compound, space group, system, method, remark, result, lab value
MnSe, I-4m2, -, DFT (PBE), -, volume per atom 24.5 A^3/atom, MnSe (P63mc): volume 24.70 Å³/atom (diffraction)
CoPtNi6Si8, Pm, -, PET-OMat-S (machine-learned potential), -, E_form -0.51 eV per atom, -
ordered Ba0.5Ca0.5BiSb, "Cm, #8", -, PET-OMAD-S (machine-learned potential), -, lowest zone-center optical phonon frequency (negative if imaginary) 33.38 cm^-1, -
Sb2CO5, Imm2, -, r2SCAN meta-GGA, doubtful: it includes the strain energy of another functional's geometry, E_form -1.21 eV per atom, -
CrGaO3, "R32, #155", "+2.25% biaxial strain in the (0001) plane, other dimensions held", DFT (PBEsol), doubtful, reciprocal of the direction-averaged inverse hole effective mass 3.673 mₑ, -
PrBiTe2Cl2, "P4mm, #99", -0.5% uniaxial strain along [110], PBE+D3(BJ), -, maximum local spin moment 1.938 μ_B, -
MgSnO2, "P4mm, #99", at 2 GPa, PBE+D3(BJ), doubtful, effective mass of electrons 0.60 mₑ, -
SrHfO3, P4/mbm, -, DFT (PBE), -, volume per atom 14.1 A^3/atom, -
TaW2CuAl7, Cm, -, DFT (PBE), "doubtful: the average over energy may be far from the value at the Fermi level itself, and can even change the other way", average DOS within approximately ±0.4 eV of the Fermi level 0.397 states/eV per atom, -
Cs4BiNbCl12, "R-3m, #166", -, HSE06 hybrid DFT, -, theoretical VBM–CBM gap 1.35 eV, -
V3B2, "P4/mbm, #127", +1.5% shear strain between [001] and [100], DFT (PBEsol), -, average DOS within approximately ±0.2 eV of the Fermi level 0.365 states/eV per atom; strain energy Es 1.509 meV atom⁻¹; shear stress τ 3.352 GPa, -
Lu4AsPSe3, P-6m2, -, PET-MAD-S 1.6 (machine-learned potential), without LO-TO splitting, highest optical phonon frequency at Γ 248 cm^-1, -
TaNb3N4, P3m1, -, DFT (PBEsol), -, volume per atom 12.8 A^3/atom, -
MgHgZnSe3, P3m1, -, DFT (PBEsol), -, E_form -0.54 eV per atom, -
Co2RuSi6, "P-3m1, #164", -, MS2, -, average DOS within approximately ±0.2 eV of the Fermi level 0.337 states/eV per atom, -
ordered BaZr0.5Hf0.5O3, "P4/mmm, #123", -, r2SCAN+rVV10, doubtful: it includes the strain energy of another functional's geometry, E_form -3.74 eV per atom, -